zinc-blende mercuric selenide, P = 0.5 GPa; PBE+D3; volume per atom 29 Å3/atom [experiment: HgSe (F-43m) at ambient pressure: volume = 28.07 Å³/atom (diffraction)]
tetragonal YAgTi2O6 in I-42m; MACE-MPA-0+D3(BJ) (machine-learned potential); minimum optical phonon frequency ω_min at the Γ point (imaginary modes negative) -154.1 cm-1
cubic EuS (europium monosulfide) in Fm-3m; PBEsol+U (remark: doubtful); average DOS within approximately ±0.2 eV of the Fermi level 0.129 states/eV per atom; near-E_F spin polarization 89.99 %
8H-zinc(II) sulfide, -0.8% biaxial strain parallel to (0001); r²SCAN; a 3.779 Å; lattice parameter c 25.02 Å; density 4.184 g/cm3; mean nearest-neighbour (NN) spacing 2.323 Å; d_min(Zn–first shell) 2.323 Å; maximum distance from Zn to its first-shell neighbors 2.331 Å [experiment: unstrained ZnS (8H, P63mc): a = 3.82, c = 24.96 Å; unstrained ZnS (hexagonal, P63mc): density = 3.98 g/cm³ (298 K)]
tetragonal Cd4HgTe5 in I-4, (001) biaxial strain, ε_∥ = +2%, ε_⊥ = 0; PET-OMAD-S+D3(BJ) (machine-learned potential); strain energy 7.419 meV atom⁻¹; avg. in-plane stress (+ = tension) 1.723 GPa
Sc2AlSb3 in P-6m2; r²SCAN; calculated band gap 0.0 eV
hexagonal TiSSe in P-6m2, P-6m2-type order, 0% pairs of dissimilar atoms; PBE+D3(BJ); a 3.380 Å; lattice parameter c 11.86 Å; density 4.497 g/cm3; mean nearest-neighbour (NN) spacing 2.494 Å
hexagonal Nb2CGe in P63/mmc, lattice fixed to that of Nb2CIn; PBEsol; minimum optical phonon frequency ω_min at the Γ point (imaginary modes negative) 50.04 cm-1
cubic LuAuSn in F-43m, P = 3 GPa; PBE; minimum optical phonon frequency ω_min at the Γ point (imaginary modes negative) 132.8 cm-1
GaB5As6 in Pmm2; rSCAN; volume per atom 15 Å3/atom
monoclinic PbPSe3 in P21/c; PBE; volume per atom 27 Å3/atom
Ta4GeC3 in P-43m; r²SCAN; bulk modulus B 182 GPa
1T-palladium disulfide; rev-vdW-DF2; ab-plane ρ × λ 19.78 10⁻¹⁶ Ω m²; bulk resistivity × MFP, c direction 22.45 10⁻¹⁶ Ω m²
BaSnCO in P3m1, at 4 GPa; PBE; volume per atom 21 Å3/atom
WTeO6 in P4mm; PBEsol; volume per atom 14 Å3/atom
cristobalite-type boron arsenate; PBE; volume per atom 12 Å3/atom [experiment: volume = 11.26 Å³/atom (diffraction)]
trigonal NaCaLaI6 in P312; PET-MAD-S 1.6 (machine-learned potential); polycrystalline shear modulus in the Voigt-Reuss-Hill approximation 9.02 GPa; E_VRH 23.32 GPa; c11 29.19 GPa; c12 13.85 GPa; c13 13.86 GPa; c33 27.41 GPa
In4NPAs2 in Cm, +1% biaxial strain in the (001) plane; PET-MAD-S 1.6 (machine-learned potential); strain energy 1.591 meV atom⁻¹; avg. in-plane stress (+ = tension) 1.036 GPa
monoclinic K2LaLuTe4 in C2/m; PBEsol; formation energy from the elements -1.4 eV/atom
tetragonal SnCd2Te3 in I4/mmm; PBE; volume per atom 30 Å3/atom
orthorhombic RuNbO4 in Cmmm, P = 15 GPa; PBE; maximum distance from O to its first-shell neighbors 2.000 Å; volume change -6.105 %
KLaTi2O6 in Amm2; SevenNet-l3i5 (machine-learned potential); minimum optical phonon frequency ω_min at the Γ point (imaginary modes negative) 59.70 cm-1
orthorhombic WMo3N2 in Imm2, +3% biaxial strain parallel to (001); PBEsol; maximum distance from W to its first-shell neighbors 2.157 Å; relative change in the (001) interplanar spacing -4.433 %
PtPdSi2 in Pmn21, +2.4% biaxial strain in the (100) plane; SCAN; average DOS within approximately ±0.2 eV of the Fermi level 0.246 states/eV per atom